How well do first-principles methods describe SmCo9Si4 (I4/mcm)?

Volume: calculated: DFT (PBE) 12.18 Å³/atom; DFT (r2SCAN) 12.15 Å³/atom | expt.: 12.45 Å³/atom (diffraction)
Density: calculated: DFT (r2SCAN) 7.74 g/cm³ | expt.: 7.553 g/cm³ (Ce2Ni17Si9 type, powder, X-ray density, X-ray Rietveld refinement)
Lattice constant a: calculated: DFT (PBE) 7.718 Å | expt.: 7.786 Å (Ce2Ni17Si9 type, powder, X-ray Rietveld refinement); 7.777 Å (polycrystal, 295 K, powder X-ray diffraction)
Lattice constant c: calculated: DFT (PBE) 11.45 Å | expt.: 11.503 Å (polycrystal, 295 K, powder X-ray diffraction)